First-principles data

As measured, unstrained GeO2 (P42/mnm) has an electronic permittivity of 4.1 (in the basal plane). As measured, unstrained GeO2 (crystalline, 6-coordinated Ge, P42/mnm) has a refractive index of 2.016 (at 589 nm, mean over crystal directions if anisotropic). When rutile GeO2 (P42/mnm) (+1% uniaxial strain along [110]) is calculated with GGA-PBEsol, the lowest optical phonon at the zone centre (negative if imaginary) is 152.4 cm⁻¹, the mean electronic relative permittivity is 4.432 and the long-wavelength refractive index (mean over directions) is 2.105.

When VPtTe4 (No. 164) is calculated with r2SCAN+rVV10, the volume is 25.7 Å³ per atom.

When Ba3In4O9 (R3) is calculated with r2SCAN+D3(BJ)-ATM (remark: doubtful), the hole mass (harmonic mean over directions) is 1.655 m_e.

We ran r²SCAN on HfSn3S6Se2 (No. 166) and found that its calculated smallest direct gap is 0.953 eV.

When Pb2Zn2S3Se (No. 156) is calculated with PET-OMat-S (machine-learned potential), the volume is 28.1 Å³ per atom.

Measurements on NiAl (Pm-3m) find a bulk modulus of 166 GPa. We ran PET-OMAD-S (machine-learned potential) on NiAl (No. 59) and found that its bulk modulus is 144 GPa.

We ran HLE16 on Ba4SSe3 (No. 123) and found that its calculated band gap is 3.36 eV.

We ran r2SCAN+SOC on CaMoAsO6 (No. 149) and found that its net moment is 0.11 μB per atom.

We ran optB88-vdW on TaMoIr2 (I-4m2) and found that its calculated band gap is 0.00 eV.

When HfZn2Ga (No. 22) is calculated with GGA-PBEsol, the volume is 16.3 Å³ per atom.

We ran HSE on In4AlGaAs4Sb2 (No. 1) and found that its calculated band gap is 0.43 eV.

We ran PET-MAD-S 1.6 (machine-learned potential) on Ag4Au2TaNbSe8 (P-4m2) and found that its shear modulus (Hill average) is 13.56 GPa, its Young's modulus (Hill average) is 34.38 GPa, its elastic constant C11 is 33.11 GPa, its elastic constant C12 is 17.88 GPa, its elastic constant C13 is 10.97 GPa and its elastic constant C33 is 88.66 GPa.